Benchmark for C3H8NNaO6S (P21/c)

### Volume
| source | value | notes |
|---|---|---|
| r2SCAN+rVV10 | 9.02 Å³/atom | calculated |
| measured | 9.44 Å³/atom | 298 K, diffraction |